DFT results

We ran HSE06 hybrid DFT on orthorhombic Ag2 Cd1 Se1 Si1 Te3 (Aem2) (Cm order with 42% unlike pairs) and found that its calculated band gap is 1.01 eV.

We ran r²SCANh on orthorhombic Cd1 O4 Sn1 Zn2 (Imm2) and found that its calculated band gap is 1.78 eV.

When tetragonal CsAuBr3 perovskite (I4/mmm) (-2.4% biaxial strain in the (001) plane) is calculated with HSE06@PBE, the calculated band gap is 0.77 eV. Experimentally, unstrained CsAuBr3 (I4/mmm) has a band gap of 1.6 eV (optical measurement).

When Lu2GeO2 (I4/mmm) is calculated with GGA-PBEsol, the calculated band gap is 0.00 eV.

We ran HSE06 hybrid DFT on trigonal As2 Hf6 Si1 (P3) and found that its calculated band gap is 0.00 eV.

We ran r²SCANh on rhombohedral Ba1 Cd1 Cl1 P1 (R3m) and found that its calculated band gap is 2.11 eV.

We ran DFT-LDA on AgBC4N4 (P-43m) (-0.8% biaxial strain in the (001) plane) and found that its calculated band gap is 4.28 eV.

We ran HSE06+D3 on BiSb3S2Se2Te2 (Pm) (-2.4% uniaxial strain along [100]) and found that its calculated band gap is 0.68 eV.